Calculated properties

[PET-MAD-S 1.6+D3(BJ) (machine-learned potential)] W3MoS2O6 [Cm]: volume per atom = 13.3 Å³/atom
[HSE06@PBE] ordered K₀.₈Na₀.₂Cl [Immm], (010)-oriented surface, 6.2 Å thick film: conduction band minimum below the vacuum level = 1.09 eV
[GGA-PBE] C40 niobium disilicide: volume per atom = 14.7 Å³/atom [lab value: volume 14.60 Å³/atom (diffraction)]
[r²SCAN] LaZnO₂ [P4/mmm]: N(E) within ~0.4 eV of E_F = 0.257 states/eV per atom
[GGA-PBEsol] Co₃Pt₂Cu₃ [P-4m2]: enthalpy of formation = 0.00 eV atom⁻¹
[rev-vdW-DF2] ordered Hf₀.₂₅Zr₀.₇₅N [Pm-3m]: N(E) within ~0.4 eV of E_F = 0.312 states/eV per atom
[RPBE] ordered Zr₀.₅Ti₀.₅GeSi [C2]: N(E) within ~0.4 eV of E_F = 0.346 states/eV per atom
[PET-OMat-S (machine-learned potential)] Pd₅Pt₇Zn₂Al₂ [I-42m]: Hill shear modulus = 51.94 GPa, E_Hill = 142.1 GPa, maximum zone-centre phonon frequency ω_max of the modelled cell = 222.0 1/cm, mixing energy relative to Pt₆ZnAl and Pd₆ZnAl in the P4/mmm structure = -7.661 meV atom⁻¹, Poisson's ratio from the Hill-averaged bulk and shear moduli = 0.368, isotropic aggregate V_P = 4.154 km/s